Simulation summary

compound, space group, system, experiment, method, remark, calculated energy band gap [eV]
Ga3LaMg4, P4/mmm, -, -, r²SCAN+SOC, -, 0.00
AlB4N5, I-4, -, -, WC, -, 3.87
SrBePH, P3m1, on the lattice of CaBePH, -, r²SCAN0, -, 2.80
Re2S2Se4W, Cm, -, -, r²SCAN, -, 0.21
KRbZnSnTe4, I222, -, -, r²SCAN, -, 1.01
VNi, Cmmm, -, -, HISS, doubtful: it relaxed to a cell whose proportions differ from the given one's by over 8%, 0.00
monoclinic barium carbonate, P21/m, at 8 GPa, -, HSE06, -, 6.60
D019 Ni3Sn, -, +2.4% axial strain in the [1-100] direction, "unstrained Ni3Sn (P63/mmc): band gap 0 eV (a metal, no gap)", HSE06, -, 0.00